{"compound": "Ba2MnAs2", "space_group": "#72", "method": "r2SCAN+rVV10", "maximum phonon frequency [cm^-1]": 222, "highest zone-center longitudinal optical phonon frequency [cm^-1]": 222, "average phonon frequency ⟨ω⟩ [cm^-1]": 117, "equivalent Debye temperature for the first phonon frequency moment [K]": 225, "largest phonon band gap [cm^-1]": 9, "ZPVE [meV atom⁻¹]": 21.8}
{"compound": "2H-silicon carbide", "method": "r2SCAN meta-GGA", "maximum phonon frequency [cm^-1]": 979, "highest zone-center longitudinal optical phonon frequency [cm^-1]": 979, "average phonon frequency ⟨ω⟩ [cm^-1]": 602, "equivalent Debye temperature for the first phonon frequency moment [K]": 1155, "largest phonon band gap [cm^-1]": 122, "ZPVE [meV atom⁻¹]": 111.9, "lab value": "zone-centre LO phonon 968 cm⁻¹ (2H, A1, axial optic, Raman spectroscopy); SiC (3C, F-43m): Debye temperature 1200 K"}
{"compound": "LaMn3Ga4O12", "space_group": "#204", "method": "r2SCAN+U", "maximum phonon frequency [cm^-1]": 683, "highest zone-center longitudinal optical phonon frequency [cm^-1]": 663, "average phonon frequency ⟨ω⟩ [cm^-1]": 368, "equivalent Debye temperature for the first phonon frequency moment [K]": 705, "largest phonon band gap [cm^-1]": 0, "ZPVE [meV atom⁻¹]": 68.4}
{"compound": "CaTi5O11", "space_group": "Pnma", "method": "r2SCAN meta-GGA", "maximum phonon frequency [cm^-1]": 922, "highest zone-center longitudinal optical phonon frequency [cm^-1]": 922, "average phonon frequency ⟨ω⟩ [cm^-1]": 383, "equivalent Debye temperature for the first phonon frequency moment [K]": 735, "largest phonon band gap [cm^-1]": 0, "ZPVE [meV atom⁻¹]": 71.2}
{"compound": "LaMg2TaN4", "space_group": "Pmn21", "method": "r2SCAN meta-GGA", "maximum phonon frequency [cm^-1]": 844, "highest zone-center longitudinal optical phonon frequency [cm^-1]": 844, "average phonon frequency ⟨ω⟩ [cm^-1]": 367, "equivalent Debye temperature for the first phonon frequency moment [K]": 703, "largest phonon band gap [cm^-1]": 55, "ZPVE [meV atom⁻¹]": 68.2}
{"compound": "chromium silicon telluride", "space_group": "#148", "method": "r2SCAN+rVV10", "maximum phonon frequency [cm^-1]": 516, "average phonon frequency ⟨ω⟩ [cm^-1]": 172, "equivalent Debye temperature for the first phonon frequency moment [K]": 330, "largest phonon band gap [cm^-1]": 145, "ZPVE [meV atom⁻¹]": 31.9, "specific heat cv at 298 K [J/g·K]": 0.250, "lab value": "Debye temperature 254 K (trigonal layered van der Waals, calorimetric, low-temperature heat capacity)"}
{"compound": "SrBi2O6", "space_group": "P63/mcm", "method": "r2SCAN meta-GGA", "maximum phonon frequency [cm^-1]": 591, "highest zone-center longitudinal optical phonon frequency [cm^-1]": 586, "average phonon frequency ⟨ω⟩ [cm^-1]": 314, "equivalent Debye temperature for the first phonon frequency moment [K]": 602, "largest phonon band gap [cm^-1]": 82, "ZPVE [meV atom⁻¹]": 58.4}
{"compound": "Ag2MnSiSe4", "space_group": "Pmn21", "method": "r2SCAN+rVV10", "maximum phonon frequency [cm^-1]": 436, "highest zone-center longitudinal optical phonon frequency [cm^-1]": 434, "average phonon frequency ⟨ω⟩ [cm^-1]": 157, "equivalent Debye temperature for the first phonon frequency moment [K]": 301, "largest phonon band gap [cm^-1]": 144, "ZPVE [meV atom⁻¹]": 29.2}
{"compound": "BaAl(BO3)F2", "space_group": "P-62c", "method": "r2SCAN meta-GGA", "maximum phonon frequency [cm^-1]": 1384, "highest zone-center longitudinal optical phonon frequency [cm^-1]": 1384, "average phonon frequency ⟨ω⟩ [cm^-1]": 453, "equivalent Debye temperature for the first phonon frequency moment [K]": 869, "largest phonon band gap [cm^-1]": 270, "ZPVE [meV atom⁻¹]": 84.2}
{"compound": "Ho2Cu(SO4)2(TeO3)2", "space_group": "#2", "method": "r2SCAN meta-GGA", "maximum phonon frequency [cm^-1]": 1247, "highest zone-center longitudinal optical phonon frequency [cm^-1]": 1247, "average phonon frequency ⟨ω⟩ [cm^-1]": 425, "equivalent Debye temperature for the first phonon frequency moment [K]": 816, "largest phonon band gap [cm^-1]": 215, "ZPVE [meV atom⁻¹]": 79.1}
{"compound": "CaAl2C2", "space_group": "P-3m1", "method": "r2SCAN meta-GGA", "maximum phonon frequency [cm^-1]": 757, "highest zone-center longitudinal optical phonon frequency [cm^-1]": 757, "average phonon frequency ⟨ω⟩ [cm^-1]": 410, "equivalent Debye temperature for the first phonon frequency moment [K]": 787, "largest phonon band gap [cm^-1]": 0, "ZPVE [meV atom⁻¹]": 76.3}
{"compound": "Ba8V7O22", "space_group": "C2/m", "method": "r2SCAN+U", "maximum phonon frequency [cm^-1]": 917, "average phonon frequency ⟨ω⟩ [cm^-1]": 315, "equivalent Debye temperature for the first phonon frequency moment [K]": 604, "largest phonon band gap [cm^-1]": 28, "ZPVE [meV atom⁻¹]": 58.5, "specific heat cv at 298 K [J/g·K]": 0.409}
{"compound": "InSnSbSe", "space_group": "#160", "method": "r2SCAN+rVV10", "maximum phonon frequency [cm^-1]": 181, "average phonon frequency ⟨ω⟩ [cm^-1]": 107, "equivalent Debye temperature for the first phonon frequency moment [K]": 205, "largest phonon band gap [cm^-1]": 7, "ZPVE [meV atom⁻¹]": 19.9, "specific heat cv at 298 K [J/g·K]": 0.224}
{"compound": "Hf2TiN", "space_group": "Immm", "method": "r2SCAN meta-GGA", "maximum phonon frequency [cm^-1]": 631, "average phonon frequency ⟨ω⟩ [cm^-1]": 255, "equivalent Debye temperature for the first phonon frequency moment [K]": 490, "largest phonon band gap [cm^-1]": 98, "ZPVE [meV atom⁻¹]": 47.5, "specific heat cv at 298 K [J/g·K]": 0.203}
{"compound": "Cs2KRh(CN)6", "space_group": "#14", "method": "r2SCAN meta-GGA", "maximum phonon frequency [cm^-1]": 2222, "average phonon frequency ⟨ω⟩ [cm^-1]": 484, "equivalent Debye temperature for the first phonon frequency moment [K]": 928, "largest phonon band gap [cm^-1]": 1634, "ZPVE [meV atom⁻¹]": 90.0, "specific heat cv at 298 K [J/g·K]": 0.533}
{"compound": "K3VO3S", "space_group": "#11", "method": "r2SCAN meta-GGA", "maximum phonon frequency [cm^-1]": 925, "highest zone-center longitudinal optical phonon frequency [cm^-1]": 925, "average phonon frequency ⟨ω⟩ [cm^-1]": 266, "equivalent Debye temperature for the first phonon frequency moment [K]": 510, "largest phonon band gap [cm^-1]": 354, "ZPVE [meV atom⁻¹]": 49.4}